Calculated properties

## hafnium vanadium nitride (HfVN2) (P-6m2)
SevenNet-0 (machine-learned potential) results
bulk elastic modulus: 254 GPa

## MnFeNi2 (P4/mmm)
MACE-MPA-0 (machine-learned potential) results
bulk elastic modulus: 165 GPa

## Bi2SbTe3 (P-3m1)
GGA-PBEsol results
formation energy from the elements: -0.1 eV per atom

## HfSi3C2Ge2 (Pm)
LAK results
remark: doubtful: it includes the strain energy of another functional's geometry
formation energy from the elements: 0.1 eV per atom

## RuCoSnAl intermetallic (P4mm)
GGA-PBEsol results
mean density of states in a window of roughly ±0.2 eV centred on EF: 0.406 states/eV per atom
spin polarization near the Fermi level: -8.86 %
largest single-site spin moment (m_max): 0.355 μB

## tantalum oxide (TaO) (Pm-3m)
MACE-MPA-0 (machine-learned potential) results
atomic volume: 13 Å³ per atom
observed: TaO (Fm-3m): volume 10.81 Å³/atom (diffraction)

## NiCu3 intermetallic (Cmmm), -2.4% equibiaxial strain in (100)
EAM (force field) results
atomic volume: 11 Å³ per atom

## TiO2-II (Pbcn), -0.5% uniaxial strain along [001]
rigid-ion Morse (force field) results
elastic strain energy: 0.267 meV/atom
longitudinal stress in uniaxial tension (+) or compression (−): -1.629 GPa

## lanthanum yttrium scandium oxide (La2YScO6) (P3m1)
SevenNet-l3i5 (machine-learned potential) results
lowest zone-center optical phonon frequency (negative if imaginary): 50.34 1/cm

## ordered Ga0.5Al0.5P (Pmc21), [001] axis strained uniaxially by -1.2%
GGA-PBE results
atomic volume: 21 Å³ per atom

## ScTiCu2 (P4/mmm)
GGA-PBEsol results
cell length a: 3.119 Å
c-axis length: 6.290 Å
density: 5.970 g/cm3
mean nearest-neighbour (NN) spacing: 2.661 Å
shortest Cu–X distance (X in the first shell): 2.609 Å
longest Cu–X distance (X = first-shell neighbor): 3.119 Å

## Co6ZnGeC2 (P4/mmm), +0.8% equibiaxial strain in (001)
r2SCAN meta-GGA results
elastic strain energy: 1.845 meV/atom
average of the two in-plane principal stresses (tension taken as positive): 3.696 GPa

## orthorhombic PtSi (Pnma), +1% biaxial strain in the (100) plane
GGA-PBEsol results
longest Pt–X distance (X = first-shell neighbor): 2.935 Å
out-of-plane strain normal to (100): -0.941 %

## platinum palladium silicide (PtPdSi) (F-43m), [001] axis strained uniaxially by -1.5%
GGA-PBE results
density: 11.58 g/cm3
mean nearest-neighbour (NN) spacing: 2.486 Å
shortest Pd–X distance (X in the first shell): 2.486 Å
longest Pd–X distance (X = first-shell neighbor): 2.486 Å
avg. transverse strain εT: 0.775 %

## ZrGe (Fm-3m)
GGA-PBE results
mean density of states in a window of roughly ±0.2 eV centred on EF: 0.255 states/eV per atom
avg. Fermi velocity vF: 4.589 10⁵ m/s

## strontium zirconium oxide (Sr2ZrO4) (Pbam), -0.5% equibiaxial strain in (010)
GGA-PBE results
cell length a: 6.059 Å
length of lattice vector b: 10.41 Å
c-axis length: 3.387 Å
density: 5.138 g/cm3
mean nearest-neighbour (NN) spacing: 2.233 Å
shortest Sr–X distance (X in the first shell): 2.498 Å